First-principles data

crystal; space group; case; theory; remark; result; observed
Mg2Zn3S2Te3; R3m; -3% uniaxial strain parallel to [1-100]; WC; -; theoretical smallest valence-to-conduction band gap at the same k-point 0.630 eV; -
OsGa2; Fddd; -; DFT (LDA); -; theoretical smallest valence-to-conduction band gap at the same k-point 0.910 eV; -
HgGaCl4; P-1; +2.4% uniaxial strain parallel to [100]; mBJ; -; theoretical smallest valence-to-conduction band gap at the same k-point 3.842 eV; -
Ag6BiPS6; R3; -; PBEsol+D3(BJ); -; theoretical smallest valence-to-conduction band gap at the same k-point 1.047 eV; -
ZrMo2O8; P-3m1; -1% uniaxial strain parallel to [1-100]; DD-RSH-CAM; doubtful: the step to a band edge, which was taken from another method's bands, may not hold here; theoretical smallest valence-to-conduction band gap at the same k-point 6.262 eV; -
InAl3P4; Amm2; -; DFT-HSE06; -; theoretical smallest valence-to-conduction band gap at the same k-point 2.217 eV; -
AgPbOBr; P4/nmm; at 4 GPa; optB88-vdW; -; theoretical smallest valence-to-conduction band gap at the same k-point 0.442 eV; -
Ga2Te5; I4/m; +2.25% shear, axes [001] and [100]; DFT-PBEsol; -; theoretical smallest valence-to-conduction band gap at the same k-point 0.731 eV; Ga2Te5 (I4/m): smallest direct gap 1.36 eV (film, optical absorption corrected for scattering)
CaSbO3; R-3; +4.5% shear, axes [11-20] and [0001]; PBE0; -; "theoretical smallest valence-to-conduction band gap at the same k-point 3.679 eV; median photon energy hν for optical transitions 8.430 eV"; -
BeCd3TeS3; Amm2; -; DFT-HSE06; -; "theoretical smallest valence-to-conduction band gap at the same k-point 2.021 eV; median photon energy hν for optical transitions 6.632 eV"; -
W3MoO12; I4mm; -1.2% uniaxial strain parallel to [100]; evGW0@r2SCAN; -; "theoretical smallest valence-to-conduction band gap at the same k-point 1.251 eV; median photon energy hν for optical transitions 5.688 eV"; -
Ga2AlB2As5; Cm; -; DFT (LDA); -; theoretical smallest valence-to-conduction band gap at the same k-point 0.572 eV; -
InGaAl3Sb5; Cm; biaxial ε_∥ = +1.6%, (001) plane; DFT (LDA); -; theoretical smallest valence-to-conduction band gap at the same k-point 0.351 eV; -
K3BiAs6Se12; P-3; +2% uniaxial strain parallel to [1-100]; DFT-PBEsol; -; theoretical smallest valence-to-conduction band gap at the same k-point 1.321 eV; -
C4H12Br6O4Ta2; P-1; biaxial ε_∥ = -3%, (001) plane; DD-RSH-CAM; -; theoretical smallest valence-to-conduction band gap at the same k-point 5.019 eV; -
Cd2Ta2O7; C2/m; at the lattice parameters of Ca2Ta2O7; WC; -; theoretical smallest valence-to-conduction band gap at the same k-point 3.240 eV; -